{"compound": "Cs2ScCoBr6 (cesium scandium cobalt bromide)", "space_group": "P-3m1, trigonal", "method": "DFT-PBEsol", "calculated widest gap in the density of states around EF [eV]": 0.826, "calculated HOMO-LUMO energy gap ΔEHL [eV]": 0.826}
{"compound": "LaCuS2 (lanthanum copper sulfide)", "space_group": "P2_1/c, monoclinic", "system": "cadmium replacing copper, x_Cd = 12.5%", "method": "hybrid DFT (HSE06)", "calculated widest gap in the density of states around EF [eV]": 1.401, "calculated HOMO-LUMO energy gap ΔEHL [eV]": 0.000}
{"compound": "cinnabar-type mercury selenide", "space_group": "P3_221, trigonal", "experiment": "HgSe (F-43m): band gap 0.0 eV (zero-gap material)", "method": "hybrid DFT (HSE06)", "calculated widest gap in the density of states around EF [eV]": 1.803, "calculated HOMO-LUMO energy gap ΔEHL [eV]": 1.803}
{"compound": "M-yttrium niobate", "system": "lutetium replacing yttrium, on 1 of 4 sublattice sites", "experiment": "YNbO4 (C2/c): optical gap 4.4 eV (at an unstated temperature, from Tauc plots of transmittance, on a single crystal)", "method": "hybrid DFT (HSE06)", "calculated widest gap in the density of states around EF [eV]": 5.229, "calculated HOMO-LUMO energy gap ΔEHL [eV]": 5.229}
{"compound": "Ga3AlAs2Sb2", "space_group": "C2, monoclinic", "system": "neutral vacancy on the gallium sublattice (site 2 of 2), 32-site supercell", "method": "hybrid DFT (HSE06)", "calculated widest gap in the density of states around EF [eV]": 0.769, "calculated HOMO-LUMO energy gap ΔEHL [eV]": 0.000}
{"compound": "Hf3Zr2S4Se6", "system": "sheet", "method": "HISS", "calculated widest gap in the density of states around EF [eV]": 1.817, "calculated HOMO-LUMO energy gap ΔEHL [eV]": 1.817}
{"compound": "Sr7H12Cl2", "space_group": "P-6", "system": "Na substituting for Sr (3-fold site), 1 in 14", "method": "hybrid DFT (HSE06)", "calculated widest gap in the density of states around EF [eV]": 4.733, "calculated HOMO-LUMO energy gap ΔEHL [eV]": 0.000, "cell spin magnetic moment [Bohr magnetons]": 1, "maximum local spin moment [Bohr magnetons]": 0.026}
{"compound": "In3AlN4 (indium aluminum nitride)", "space_group": "P3m1, trigonal", "system": "tin replacing indium (site 1 of 6), on 1 of 18 sublattice sites", "method": "hybrid DFT (HSE06)", "calculated widest gap in the density of states around EF [eV]": 0.709, "calculated HOMO-LUMO energy gap ΔEHL [eV]": 0.000}
{"compound": "breyite (CaSiO3)", "space_group": "P-1", "method": "DD-PBE0", "calculated widest gap in the density of states around EF [eV]": 8.405, "calculated HOMO-LUMO energy gap ΔEHL [eV]": 8.405}
{"compound": "BeZn3Se4 (beryllium zinc selenide)", "space_group": "I-42m, tetragonal", "system": "gallium replacing beryllium, on 1 of 4 sublattice sites", "method": "hybrid DFT (HSE06)", "calculated widest gap in the density of states around EF [eV]": 2.269, "calculated HOMO-LUMO energy gap ΔEHL [eV]": 0.000}
{"compound": "rhombohedral Bi2Se3", "space_group": "R-3m", "system": "Cl substituting for Se (6-fold site), 1 in 21", "experiment": "undoped Bi2Se3 (quintuple-layer structure, R-3m): band gap 0.3 eV (ARPES)", "method": "HSE06+D3(BJ)", "calculated widest gap in the density of states around EF [eV]": 0.478, "calculated HOMO-LUMO energy gap ΔEHL [eV]": 0.000}
{"compound": "In2AlP3 (indium aluminum phosphide)", "space_group": "P2_1, monoclinic", "method": "hybrid DFT (HSE06)", "calculated widest gap in the density of states around EF [eV]": 2.147, "calculated HOMO-LUMO energy gap ΔEHL [eV]": 2.147}